| Crystal | Symmetry | System | Method | Calculated band gap [eV] | measured |
|---|---|---|---|---|---|
| ScInGaNiO₆ | R3, rhombohedral | - | DFT-r2SCAN | 0.00 | - |
| UPdAu₄ | F4̄3m, cubic | - | DFT (LDA) | 0.00 | - |
| Mg₄IrPtAl₂ | P6̄m2, hexagonal | +2% (0001) biaxial strain, out-of-plane dimension fixed | HSEsol | 0.00 | - |
| CdSnO₃ | R3̄c, rhombohedral | -2% isotropic strain within the (0001) plane | DFT (LDA) | 0.81 | unstrained CdSnO3 (perovskite): band gap 3.0 eV |
| CH₅NO₂ | Pc, monoclinic | at a pressure of 2 GPa | r²SCAN+D3(BJ) | 4.75 | - |
| HfSn₂S₂Te₂Se₂ | C2/m, monoclinic | in the unit cell of TiSn₂S₂Te₂Se₂ | DFT (LDA) | 0.00 | - |
| 1T-NbSe₂ | P3̄m1, trigonal | -1.2% uniaxial deformation along [11̄00] | rVV10 | 0.00 | unstrained NbSe2 (P63/mmc): band gap 0 eV (a metal, no gap) |
| Ta₈Ru₃Zn | P4/mmm, tetragonal | at a pressure of 4 GPa | HISS+SOC | 0.00 | - |
| NiCuPTe₂ | Cmc2₁, orthorhombic | - | DFT (LDA) | 0.00 | - |
| C14H14PtO16 | P-1 | - | DD-r²SCANH | 4.48 | - |
| La₄Zn₂Al | R3̄m, rhombohedral | - | DFT-r2SCAN | 0.00 | - |
| K₂PdF₆ | Fm3̄m, cubic | - | DFT-HSE06 | 4.64 | - |
| NaZrPO₅ | C2/c, monoclinic | +3.6% (001) biaxial strain, out-of-plane dimension fixed | DFT-HSE06 | 5.80 | - |
| La₄CoPdSn₈ | Cm, monoclinic | - | BEEF-vdW | 0.00 | - |
| C₁₆H₁₂S₂ | P2₁, monoclinic | - | SCC-DFTB+LJ (tight binding) | 2.65 | - |
| CH₆N₄O₄ | P2₁/c, monoclinic | at a pressure of 8 GPa | rVV10 | 1.63 | - |
| Ir₂Ni | P3̄m1, trigonal | +0.75% isotropic strain within the (112̄0) plane | HSE12s | 0.00 | - |
| Cs₃SnSb₃ | Cm, monoclinic | - | LAK | 0.00 | - |
| Zr₂VNi₃ | R3̄m, rhombohedral | - | DFT-PBEsol | 0.00 | - |
| LaY₅Sb₆ | C2/m, monoclinic | under +4.5% shear between [100] and [010] | DFT-r2SCAN | 0.00 | - |
| Cs2AlH5 | P4/mmm | - | DFT-PBEsol | 2.24 | - |
| IrAg₇ | Fm3̄m, cubic | at a pressure of 3 GPa | DFT-HSE06 | 0.00 | - |
| Hf₆CoTe₂ | P6̄2m, hexagonal | in the unit cell of Hf₆CoSe₂ | DFT-HSE06 | 0.00 | - |
| CO₂ | Pbcn, orthorhombic | at a pressure of 1.5 GPa | TASK | 9.33 | - |
| ordered ScTe₀.₅S₀.₅ | R3̄m, rhombohedral | in the unit cell of Y₂TeS | DFT-r2SCAN | 0.00 | - |
| Rh₂MnIn | P4/mmm, tetragonal | up-up-down magnetic order | AM05 | 0.00 | - |
| Si₂H₂Cl₄ | P2₁/c, monoclinic | - | DFT (LDA) | 4.28 | - |
| InGa4P5 | Cm | - | DFT-PBEsol | 1.38 | - |
| Hf₂Zr₂C₃O | R3̄m, rhombohedral | at a pressure of 5 GPa | DFT-HSE06 | 0.00 | - |
| B₄NP₂As | Pmm2, orthorhombic | at a pressure of 1 GPa | vdW-DF3-opt2 | 0.00 | - |
| Cd2SeS | Pmc21 | - | GW (G0W0 from PBEsol) | 1.50 | - |
| BeHgCuTe₃ | Imm2, orthorhombic | - | DFT-r2SCAN | 0.00 | - |